First-principles data

formula, symmetry, method, remark, result, measured
K4Zn4As2BiSb, I4mm, PET-MAD-S 1.6 (machine-learned potential), -, C44 14.67 GPa; Voigt-Reuss-Hill Poisson ratio ν_VRH 0.239; longitudinal acoustic velocity (polycrystalline average) 3.243 km/s; vt (polycrystal) 1.900 km/s; θD^el 209.1 K, -
Mn4Al, I4/m, PET-OMat-S (machine-learned potential), -, C44 138.5 GPa; Voigt-Reuss-Hill Poisson ratio ν_VRH 0.283; longitudinal acoustic velocity (polycrystalline average) 6.614 km/s; vt (polycrystal) 3.636 km/s; θD^el 538.2 K, -
GaN, P4_2/mnm, MACE-MPA-0 (machine-learned potential), -, C44 82.14 GPa; Voigt-Reuss-Hill Poisson ratio ν_VRH 0.253; empirically predicted hardness HV 12.27 GPa; longitudinal acoustic velocity (polycrystalline average) 6.547 km/s; vt (polycrystal) 3.768 km/s; θD^el 541.9 K, "GaN (P63mc): Poisson's ratio = 0.255 (isotropic average of measured elastic constants), transverse speed of sound = 4.44 km/s (from the single-crystal elastic constants), Debye temperature = 653 K (single crystal, from elastic constants, average of measured single-crystal elastic constants); GaN (wurtzite, P63mc): Vickers hardness = 12 GPa (single crystal, 2 N load, average, as-grown, Vickers indentation), longitudinal speed of sound = 8 km/s"
LiAg2BiCl6, R3, PET-MAD-S 1.6 (machine-learned potential), -, C44 8.10 GPa; Voigt-Reuss-Hill Poisson ratio ν_VRH 0.386; longitudinal acoustic velocity (polycrystalline average) 3.084 km/s; vt (polycrystal) 1.331 km/s; θD^el 154.2 K, -
Mg2ZrPbO6, R3, MACE-MPA-0 (machine-learned potential), -, C44 71.50 GPa; Voigt-Reuss-Hill Poisson ratio ν_VRH 0.280; longitudinal acoustic velocity (polycrystalline average) 6.275 km/s; vt (polycrystal) 3.470 km/s; θD^el 498.9 K, -
Ru3NiSi4, R3, SevenNet-0 (machine-learned potential), -, C44 27.59 GPa; Voigt-Reuss-Hill Poisson ratio ν_VRH 0.402; longitudinal acoustic velocity (polycrystalline average) 5.662 km/s; vt (polycrystal) 2.295 km/s; θD^el 331.2 K, -
Al7As3Sb4, R3, PET-MAD-S 1.6 (machine-learned potential), -, C44 29.06 GPa; Voigt-Reuss-Hill Poisson ratio ν_VRH 0.260; empirically predicted hardness HV 4.918 GPa; longitudinal acoustic velocity (polycrystalline average) 4.991 km/s; vt (polycrystal) 2.844 km/s; θD^el 315.5 K, -
Cs2CdGeTe4, I-42m, MACE-MPA-0 (machine-learned potential), -, C44 3.80 GPa; Voigt-Reuss-Hill Poisson ratio ν_VRH 0.308; longitudinal acoustic velocity (polycrystalline average) 2.108 km/s; vt (polycrystal) 1.111 km/s; θD^el 106.7 K, -
NaAgZn2F6, P4/mmm, PET-MAD-S 1.6 (machine-learned potential), -, C44 23.99 GPa; Voigt-Reuss-Hill Poisson ratio ν_VRH 0.342; longitudinal acoustic velocity (polycrystalline average) 5.162 km/s; vt (polycrystal) 2.529 km/s; θD^el 363.5 K, -
MgIn2, I4/mmm, HSE06 hybrid DFT, "doubtful: the k-mesh, or the interpolation on it, may be too coarse", C44 3.32 GPa, -
Ta8W, I4/mmm, EAM (force field), -, C44 90.00 GPa; Voigt-Reuss-Hill Poisson ratio ν_VRH 0.337; longitudinal acoustic velocity (polycrystalline average) 4.202 km/s; vt (polycrystal) 2.082 km/s; θD^el 266.9 K, -
AgIn3P2Te2, P-4m2, SevenNet-l3i5 (machine-learned potential), -, C44 20.53 GPa; Voigt-Reuss-Hill Poisson ratio ν_VRH 0.311; longitudinal acoustic velocity (polycrystalline average) 3.603 km/s; vt (polycrystal) 1.886 km/s; θD^el 201.0 K, -
MgTiF6, R-3, HSE06 hybrid DFT, doubtful: the cell may not be fully relaxed, C44 57.39 GPa, -
HgZnS2, P6_3mc, PET-OMat-S (machine-learned potential), -, C44 21.54 GPa; Voigt-Reuss-Hill Poisson ratio ν_VRH 0.325; longitudinal acoustic velocity (polycrystalline average) 3.863 km/s; vt (polycrystal) 1.969 km/s; θD^el 229.6 K, -
VFe5Al4, P4/mmm, DFT (PBEsol), -, C44 139.9 GPa; Voigt-Reuss-Hill Poisson ratio ν_VRH 0.252; longitudinal acoustic velocity (polycrystalline average) 7.602 km/s; vt (polycrystal) 4.377 km/s; θD^el 642.6 K, -
PbWO4, I4_1/amd, SevenNet-0 (machine-learned potential), -, C44 12.90 GPa; Voigt-Reuss-Hill Poisson ratio ν_VRH 0.387; longitudinal acoustic velocity (polycrystalline average) 3.568 km/s; vt (polycrystal) 1.535 km/s; θD^el 196.4 K, -